Computed values

According to HSE06+D3, Ga4GeSb2Te (I-42m) has a volume of 26.6 Å³/atom.
At the r2SCAN level, BaSO₄ (barium sulfate) (#62) shows a volume of 14.5 Å³/atom. In experiments on it, the volume is 14.44 Å³/atom (293 K, diffraction).
At the r2SCAN level, V₅Ga₃O (#193) shows a volume of 13.1 Å³/atom.
At the r2SCAN+rVV10 level, Pr2Os3 (Immm) shows a volume of 21.8 Å³/atom.